Simulation summary

We ran GLLB-SC on a sheet of alpha-SnSe (space group Pnma) (1 layer) and found that its calculated direct band gap is 1.863 eV. In the lab, bulk SnSe (Pnma) shows a smallest direct gap of 1.3 eV (bulk).

When an isolated sheet of rhombohedral Sb<sub>2</sub>Se<sub>2</sub>Te (space group #160) (1-layer slab) is calculated with PBE0@PBE (remark: doubtful), the conduction band minimum below the vacuum level is 4.36 eV.

We ran DFT (PBEsol) on a (010)-oriented orthorhombic TaNbAsP surface (space group #44) (10.2 Å thick film) and found that its average nearest-neighbor distance ⟨d<sub>NN</sub>⟩ is 2.512 Å, its slab thickness d between the centres of the outermost atoms is 8.825 Å and its shortest nearest-neighbor distance is 2.460 Å.

When a (100)-oriented orthorhombic cobalt monoboride surface (space group #62) (5.2 Å thick film) is calculated with DFT (PBE), the E<sub>vac</sub> − E<sub>F</sub> is 4.33 eV.

We ran r²SCAN+D3(BJ) on trigonal TaWS<sub>4</sub> (space group #164) and found that its lattice parameter along the a axis is 3.246 Å and its lattice constant c is 24.61 Å.

We ran DFT (PBE) on a neutral In-on-Ga antisite (site 3 of 3) in InGa3S6 (space group R3) (30-atom cell) and found that its average outward displacement of the defect's nearest neighbors is 0.106 Å and its maximum displacement of a host atom from its unrelaxed position is 0.130 Å.

When a (100)-oriented tetragonal LaSH surface (space group #129) (4.1 Å thick film) is calculated with HSE06@PBE, the conduction band minimum below the vacuum level is 2.20 eV.

When tetragonal Zn<sub>2</sub>In<sub>2</sub>Se<sub>3</sub>S (space group #123) is calculated with PET-OMat-S (machine-learned potential), the polycrystalline shear modulus in the Voigt-Reuss-Hill approximation is 27.74 GPa, the Young's modulus (Voigt–Reuss–Hill average) is 72.19 GPa, the maximum zone-centre vibrational frequency of the computational cell is 202.7 1/cm, the isotropic Poisson ratio (VRH) is 0.301, the longitudinal wave velocity of the polycrystalline aggregate is 4.046 km/s and the transverse acoustic velocity v<sub>T</sub> in polycrystalline form is 2.158 km/s.

When the point defect Nb<sub>V</sub> in rutile vanadium dioxide (substitution level 1/8) is calculated with DFT-LDA, the ΔE<sub>sub</sub> is -0.99 eV.

When the (11-20) surface of ScNbCo2Sb2 (space group R3m) (6.3 Å film) is calculated with DFT (PBE), the E<sub>vac</sub> − E<sub>F</sub> is 3.84 eV.

We ran HSE06 hybrid DFT on a (10-11)-oriented trigonal tellurium surface (space group #154) (8.4 Å thick film) (remark: doubtful: the step to a band edge, which was taken from another method's bands, may not hold here) and found that its calculated VBM–CBM gap is 0.00 eV. As measured, bulk Te (trigonal, P3121) has a band gap of 0.32 eV (quoted from earlier literature).

We ran DFT (PBEsol) on CdHgSSe (space group P3m1) and found that its lattice parameter along the a axis is 4.236 Å and its lattice constant c is 6.911 Å.

We ran EAM (force field) on a (111)-oriented cubic W<sub>3</sub>Ag surface (space group #221) (6.9 Å thick film) and found that its surface energy is 1.85 J/m^2.

We ran MACE-MPA-0+D3(BJ) (machine-learned potential) on an isolated sheet of Janus SnSSe (space group #156) (2 monolayers) and found that its cleavage energy E<sub>cl</sub> is 0.38 J/m^2.

When trigonal InGa<sub>2</sub>Al<sub>3</sub>N<sub>6</sub> (space group #157) is calculated with r2SCAN meta-GGA, the average high-frequency dielectric constant is 4.995, the long-wavelength refractive index n<sub>∞</sub> averaged over polarisation directions is 2.235 and the Δn (n<sub>e</sub> − n<sub>o</sub>) is 0.042.

When tetragonal FeCoNi<sub>2</sub> (space group #99) is calculated with DFT (PBEsol), the ΔH<sub>f</sub> is -0.01 eV/atom.

We ran WC on the point defect Ag<sub>Mg</sub> in monoclinic MgSbF<sub>5</sub> (space group #14) (substitution level 1/4) and found that its net spin magnetic moment per cell is 1 μ_B and its largest atomic spin magnetic moment is 0.508 μ_B.

We ran AM05 on the neutral point defect O<sub>i</sub> in hexagonal ScAl<sub>3</sub>C<sub>3</sub> (space group #194) (vs. pure elements, 42 atoms/cell) (remark: doubtful: it includes the strain energy of another functional's geometry) and found that its formation enthalpy is 0.76 eV.

We ran PBE+D3(BJ) on the neutral point defect V<sub>Si</sub> (site 1 of 3) in monoclinic Ge<sub>3</sub>Si<sub>3</sub>N<sub>8</sub> (space group #9) (vs. pure elements, 28 atoms/cell) (remark: doubtful: it includes the strain energy of another functional's geometry) and found that its formation enthalpy is 11.45 eV.

When P substituting for Si (site 1 of 3) in GeSi5 (space group I-4m2) (1 in 25) is calculated with GFN1-xTB (tight binding), the calculated occupied-unoccupied gap is 0.000 eV.

We ran DFT-LDA on YAgSe2 (space group P3m1) (remark: without LO-TO splitting) and found that its highest-frequency Γ mode without LO–TO splitting is 215 1/cm.

We ran WC on 3C-silicon carbide and found that its calculated max. energy gap near E<sub>F</sub> is 1.257 eV and its calculated occupied-unoccupied gap is 1.257 eV. Experiment gives it a band gap of 2.2 eV (3C, bulk).

We ran r²SCAN+D3(BJ) on an isolated sheet of monoclinic InGa<sub>5</sub>Te<sub>6</sub> (space group #8) (1-layer slab) and found that its cleavage energy E<sub>cl</sub> is 0.24 J/m^2.

When the point defect P<sub>Se</sub> (site 4 of 4) in orthorhombic WHf<sub>3</sub>Se<sub>8</sub> (space group #25) (substitution level 1/16) is calculated with r²SCAN+rVV10, the DOS near E<sub>F</sub> (about ±0.4 eV) is 0.363 states/eV per atom.